Calculated properties

## KLa2RuO6 in C2/m
r²SCAN results
remark: not the ground state
magnetic moment: 0.30 μB/atom

## CsNaMoCl6 in P312, +1.2% biaxial strain in the (0001) plane
HSE results
magnetic moment: 0.22 μB/atom

## RhAg<sub>2</sub> in I4/mmm
HSE results
magnetic moment: 0.39 μB/atom

## Ru2CoNi2 in C2/m
r²SCAN results
magnetic moment: 0.74 μB/atom

## tetragonal Fe2B in I4/mcm, at 8 GPa
GGA-PBEsol results
magnetic moment: 0.99 μB/atom
lab value: Fe2B (CuAl2 type, I4/mcm) at ambient pressure: saturation moment per atom 1.27 μB

## Sc<sub>3</sub>Co in P6<sub>3</sub>/mmc, on the lattice of Sc3Sn
PBEsol+SOC results
magnetic moment: 0.04 μB/atom

## Hf<sub>2</sub>RuTiO<sub>8</sub> in Cmmm, on the lattice of Hf2ZrTiO8
N12 results
magnetic moment: 0.17 μB/atom

## VFeCoGa in F-43m
N12 results
magnetic moment: 0.25 μB/atom

## CoNiCu in P3m1
PBEsol+SOC results
magnetic moment: 0.71 μB/atom

## L12 VPt<sub>3</sub>, -2% uniaxial strain along [111]
GGA-PBEsol results
remark: doubtful
magnetic moment: 0.31 μB/atom
lab value: unstrained VPt3 (Pm-3m): saturation moment per atom 0.025 μB (4.2 K, high-field magnetization to 150 kOe)

## MnFe2Co3 in P2/m
GGA-PBEsol results
magnetic moment: 0.75 μB/atom

## Li<sub>3</sub>RhO<sub>4</sub> in Cmmm, -1% biaxial strain in the (010) plane
r²SCAN results
magnetic moment: 0.00 μB/atom

## YCo4Ga in F-43m
r²SCAN results
magnetic moment: 1.09 μB/atom
lab value: YCo4Ga (alloy, P6/mmm): saturation moment per atom 0.7167 μB (4 K, magnetisation to 9 T)

## Ca2Pt2CoNiP4 in C222
r²SCAN results
magnetic moment: 0.18 μB/atom

## Rh<sub>2</sub>Co<sub>3</sub>Ni in C2/m, +2% uniaxial strain along [001], other dimensions held
HSE results
magnetic moment: 1.56 μB/atom

## MnCo<sub>3</sub>Ga<sub>4</sub> in P4/mmm, +1% uniaxial strain along [001]
HSE results
magnetic moment: 0.87 μB/atom